Simulation summary

As measured, BeF2 (P6222) has a volume of 12.43 Å³/atom (diffraction). We ran PBE on BeF2 (Amm2) and found that its atomic volume is 20.3 Å³ per atom.

We ran HSE06 on Be(OH)F (Ima2) and found that its theoretical E<sub>g</sub> (direct) is 7.83 eV.

As measured, Ni5Sb2 (C2) has a formation enthalpy of -152 kJ/mol. When Ni<sub>5</sub>Sb<sub>2</sub> (C2/m, No. 12) is calculated with PBE, the E<sub>form</sub> is -0.15 eV per atom.

Measurements on VBO3 (R-3c) find a net moment of 0.362 μB/atom (from static magnetisation). We ran PBE on vanadium borate (P6<sub>3</sub>22, No. 182) and found that its net magnetic moment μ is 0.40 μ_B/atom.

When YbCuTeF (P4/nmm) is calculated with HSE06, the theoretical band gap is 2.42 eV.

We ran r2SCAN on Pb<sub>2</sub>MgF<sub>6</sub> (P-31m, No. 162) and found that its E<sub>form</sub> is -2.83 eV per atom.

We ran HSE06 on KYS<sub>2</sub> (P6<sub>3</sub>/mmc, No. 194) and found that its theoretical E<sub>g</sub> (direct) is 4.01 eV.

When LuN (Fm-3m) is measured, the band gap is 1.55 eV (rock-salt). We ran r2SCAN+rVV10 on B1 lutetium nitride and found that its theoretical band gap is 0.13 eV.

We ran r2SCAN on KCuBr2 (Pa-3) (no spin) and found that its shear modulus is 4 GPa and its Young modulus is 10 GPa.

When Li3EuSb2 (P-3m1) is calculated with r2SCAN+rVV10, the largest atom-resolved magnetic moment is 6.70 μB, the saturation magnetisation μ_0M_s is 0.00 T, the spin polarization ratio at the Fermi energy (absolute value) is 0.0 % and the lowest energy among non-FM spin configurations, referenced to FM is -8 meV per magnetic atom.

When Fe<sub>6</sub>NiRh (P4/mmm, No. 123) is calculated with r2SCAN, the E<sub>form</sub> is -0.09 eV per atom.

When La2Mn2Ge3Si (I-4m2) is calculated with r2SCAN, the E<sub>form</sub> is -0.68 eV per atom.

When Cs<sub>2</sub>Co<sub>2</sub>O<sub>5</sub> (R-3m, No. 166) is calculated with r2SCAN+U, the density is 3.64 g cm⁻³ and the energy above the convex hull of competing phases is 105 meV per atom.

Experimentally, NaNbO3 (Pbcm) has a smallest direct gap of 4.45 eV (295 K, spectroscopic ellipsometry). Experimentally, NaNbO3 (orthorhombic, Pbcm) has a density of 4.55 g/cm³. We ran HSE06 on ilmenite-type sodium niobate and found that its theoretical E<sub>g</sub> (direct) is 5.77 eV, its density is 4.23 g cm⁻³ and its energy above the convex hull of competing phases is -61 meV per atom.

We ran PBE on TiOs3 (Pm-3m) and found that its shear modulus is 128.7 GPa and its Young modulus is 339 GPa.

We ran PBE on LiMoF<sub>6</sub> (Fm-3m, No. 225) and found that its E<sub>form</sub> is -2.65 eV per atom.

When InAlF<sub>6</sub> (R-3, No. 148) is calculated with HSE06, the theoretical band gap is 7.74 eV.

We ran r2SCANh on Y<sub>4</sub>P<sub>3</sub> (R-3m, No. 166) and found that its E<sub>form</sub> is -1.61 eV per atom.

When Ba2TiReO6 (P4/mmm) is calculated with r2SCAN+U, the net magnetic moment μ is 0.00 μ_B/atom.

When hafnium silicon selenide (P4/nmm, No. 129) is calculated with r2SCAN, the net magnetic moment μ is 0.00 μ_B/atom.

In experiments on CuFe2O4 (Fd-3m), the saturation moment per atom is 0.186 μB (spinel, from saturation magnetisation). When cubic copper ferrite is calculated with r2SCAN (remark: the magnetic order is undecided), the net magnetic moment μ is 0.14 μ_B/atom.

When Ca<sub>3</sub>Fe<sub>2</sub>O<sub>6</sub> (I4/mmm, No. 139) is calculated with PBE, the net magnetic moment μ is 0.00 μ_B/atom.

When Ti<sub>3</sub>Ru<sub>4</sub>As (P4/mmm, No. 123) is calculated with r2SCAN, the net magnetic moment μ is 0.00 μ_B/atom.

When FeCr2O4 (Fddd) is measured, the band gap is 2.5 eV (single crystal, 10 K, optical conductivity onset from reflectivity). When iron chromite (I4<sub>1</sub>/amd, No. 141) (start: r²SCAN) is calculated with G0W0@r2SCAN, the QP gap E<sub>g</sub> from r2SCAN-based G0W0 is 1.54 eV, the G0W0/r2SCAN lowest spin-allowed direct bandgap is 1.54 eV, the exchange splitting of the conduction band minimum from G0W0 on top of r2SCAN is 0.04 eV and the exchange splitting of the valence band maximum from G₀W₀ on top of r²SCAN is 2.22 eV.